Simulation summary

| Compound | Symmetry | Functional | Remark | Computed bandgap [eV] | lab value |
|---|---|---|---|---|---|
| LaNiAs | I4<sub>1</sub>md, #109 | hybrid DFT (HSE06) | - | 0.00 | - |
| Ba<sub>7</sub>Zr(BO<sub>3</sub>)<sub>6</sub> | R-3, #148 | DFT (r2SCAN) | - | 4.57 | - |
| Gd<sub>4</sub>OsBr<sub>4</sub> | C2/c, #15 | hybrid DFT (HSE06) | - | 0.82 | - |
| C8H22I6N2 | P-1 | r2SCAN+rVV10 | - | 1.63 | - |
| Sr₂InZrO₆ | P2₁/c, no. 14 | hybrid DFT (HSE06) | - | 0.00 | - |
| Mg<sub>2</sub>Rh<sub>4</sub>SnGe | P4/mmm, #123 | hybrid DFT (HSE06) | - | 0.00 | - |
| Rb<sub>2</sub>HgPuO<sub>6</sub> | C2/m, #12 | hybrid DFT (HSE06) | - | 0.09 | - |
| FrFe2Cl6 | C2 | hybrid DFT (HSE06) | - | 1.73 | - |
| PmDyO<sub>2</sub>Se | P2<sub>1</sub>/m, #11 | hybrid DFT (HSE06) | 4f levels left out | 3.55 | - |
| C<sub>16</sub>H<sub>18</sub>Cu<sub>3</sub>N<sub>2</sub>O<sub>18</sub>P<sub>4</sub> | P-1, #2 | hybrid DFT (HSE06) | - | 4.00 | - |
| Ag<sub>2</sub>InGaTe<sub>4</sub> | I-42m, #121 | hybrid DFT (HSE06) | - | 0.65 | AgGa0.5In0.5Te2 (alloy, I-42d): band gap = 1.14 eV (film, optical absorption) |
| BaSm2Te4 | Pnma | hybrid DFT (HSE06) | 4f levels left out | 1.34 | - |
| LiTlHgF<sub>6</sub> | P-31c, #163 | hybrid DFT (HSE06) | - | 3.48 | - |
| LiZn<sub>5</sub>F<sub>12</sub> | Cmmm, #65 | hybrid DFT (HSE06) | - | 0.00 | - |
| KBBr<sub>4</sub> | Pmn2<sub>1</sub>, #31 | hybrid DFT (HSE06) | - | 5.93 | - |
| RbFeNbSe3 | P21/m | hybrid DFT (HSE06) | - | 0.68 | - |